Simulation summary

Compound; Space group; Functional; Average volume per atom [Å3/atom]; experiment
Ag2GeS3; Cmc2_1, #36; PET-MAD-S 1.6 (machine-learned potential); 22.4; volume = 22.06 Å³/atom (diffraction)
PbSi3Ge4; P-43m, #215; PET-MAD-S 1.6 (machine-learned potential); 23.7; -
zinc-blende gallium arsenide; -; DFT-PBEsol; 22.7; volume = 22.59 Å³/atom (diffraction)
CoAg; P4/nmm; PET-OMat-S (machine-learned potential); 14.4; -
germanium diselenide; P3_121, #152; MACE-MPA-0 (machine-learned potential); 27.4; -
CsCl-type HgLi; Pm-3m, #221; AM05; 17.7; volume = 17.76 Å³/atom (diffraction)
AgNa2LiO2; C2/c, #15; r2SCAN+rVV10; 14.4; -
CrB-type calcium monosilicide; Cmcm, #63; PET-OMat-S (machine-learned potential); 23.8; volume = 24.22 Å³/atom (diffraction)
WTa; Cmmm, #65; PET-OMat-S (machine-learned potential); 17.1; -
iron monoboride; Pnma, #62; PET-OMat-S (machine-learned potential); 8.0; volume = 8.23 Å³/atom (300 K, diffraction)
Ba2PdO3; Immm; PET-OMat-S (machine-learned potential); 18.1; volume = 17.39 Å³/atom (diffraction)
HfSiN2O; Cc, #9; DFT (LDA); 14.8; -
In4Al2N3P3; Cm, #8; DFT-PBE; 18.8; -
Mn2FeCo2Ni7; Pm; MACE-MPA-0 (machine-learned potential); 11.3; -
GeC7; P-43m, #215; SevenNet-0 (machine-learned potential); 6.8; -
SnGeO4; P-42_1m, #113; rigid-ion Morse (force field); 10.6; -